Computed values

AM05 run on ordered In0.625Ga0.375P (#5) finished: calculated E_g = 0.3 eV
PET-MAD-S 1.6 (machine-learned potential) run on Au3In (#221) finished: ΔH_f = -0.1 eV per atom
DFT (PBE) run on Ga2AlSbAs2 (#156), -3% strain applied along the [11-20] axis (remark: without LO-TO splitting) finished: highest Γ-point phonon frequency = 358 cm-1
vdW-DF-cx run on NaCl-type lanthanum arsenide (remark: doubtful: it includes the strain energy of another functional's geometry) finished: ΔH_f = -1.6 eV per atom; vs expt.: formation enthalpy -73 kcal/mol, or -1.58 eV/atom (NaCl structure)
DFT (PBEsol) run on ZrTiSiGe (Pm), +1.6% uniaxial strain along [010] finished: N(E) within ~0.4 eV of E_F = 0.407 states/eV per atom, strain energy E_s = 2.234 meV atom⁻¹, uniaxial tensile stress (negative in compression) = 2.719 GPa
DFT (r2SCAN) run on LaSO (#64), uniaxial [100] strain of +1.5%, laterally clamped finished: lowest optical phonon frequency at Γ (imaginary shown as negative) = 100.5 cm-1
PET-MAD-S 1.6 (machine-learned potential) run on AgKTa2S6 (#65) (remark: without LO-TO splitting) finished: highest Γ-point phonon frequency = 465 cm-1
GLLB-SC run on PbCd2SSe2 (Imm2) (remark: doubtful) finished: harmonic mean of the directional hole effective masses = 1.472 m_e
DFT (PBEsol) run on Zr4C3N (R-3m) finished: atomic volume = 13 Å³ per atom
GFN1-xTB (tight binding) run on WMo3S8 (Pmm2), at 4.5 GPa finished: atomic volume = 16 Å³ per atom
PET-OMAD-S (machine-learned potential) run on Cu7Zn (#10) finished: shear modulus (VRH average) = 50.53 GPa, modulus of elasticity (Hill average) = 135.8 GPa
MACE-MPA-0 (machine-learned potential) run on MoCoP2 (#164) finished: elastic stiffness constant C44 = 155.2 GPa, Poisson's ratio (Hill) = 0.307, polycrystalline longitudinal elastic wave velocity v_l = 7.226 km/s, aggregate shear-wave velocity V_S = 3.811 km/s, elastic Debye temperature θ_D = 540.6 K
PW91 run on Cd7ZnSe8 (P3m1) finished: average electron effective mass = 0.07 m_e
LAK run on Li2VSe2 (#115), spin polarization neglected finished: N(E) within ~0.4 eV of E_F = 0.969 states/eV per atom
EAM (force field) run on hexagonal close-packed nickel finished: shear modulus (VRH average) = 79.61 GPa, modulus of elasticity (Hill average) = 205.1 GPa, structural energy difference ΔE relative to the fcc phase = 20.44 meV atom⁻¹, Poisson's ratio (Hill) = 0.288, polycrystalline longitudinal elastic wave velocity v_l = 5.427 km/s, aggregate shear-wave velocity V_S = 2.961 km/s; vs expt.: Ni (Fm-3m): Young's modulus 207 GPa, longitudinal speed of sound 5.85 km/s, transverse speed of sound 3.13 km/s; Ni (fcc, Fm-3m): shear modulus 79 GPa (commercial purity), Poisson's ratio 0.3
DFT (r2SCAN) run on ordered Ga0.75Al0.25P (#8), -1% (010) biaxial strain finished: average electron effective mass = 0.33 m_e
DFT (LDA) run on aluminum arsenide (#194) finished: N(E) within ~0.2 eV of E_F = 0.069 states/eV per atom
SevenNet-0 (machine-learned potential) run on CuMnTe2 (#166) finished: lowest optical phonon frequency at Γ (imaginary shown as negative) = 66.68 cm-1
DFT (PBE) run on Na4Cr4PAs3 (Pmm2), +2.4% uniaxial strain along [001], other dimensions held (remark: doubtful: it includes the strain energy of another functional's geometry) finished: strain energy E_s = -1.430 meV atom⁻¹
PET-MAD-S 1.6 (machine-learned potential) run on ordered Ta0.8Nb0.2C (#166) finished: bulk modulus K = 247 GPa
DFT (LDA) run on Ga4As3P (Cm), -2% biaxial strain in the (001) plane finished: atomic volume = 21 Å³ per atom
rev-vdW-DF2 run on GeSc2Se2Te2, sheet, +0.5% biaxial strain in its plane (remark: doubtful) finished: vacuum work function = 5.3 eV
DFT (r2SCAN) run on Pb4C3Ge (P3m1) (remark: doubtful: it includes the strain energy of another functional's geometry) finished: ΔH_f = 1.2 eV per atom
PW91 run on beta-Si3N4 (P63/m), started as P63/m finished: atomic volume = 11 Å³ per atom; vs expt.: volume 10.39 Å³/atom (200 K, diffraction)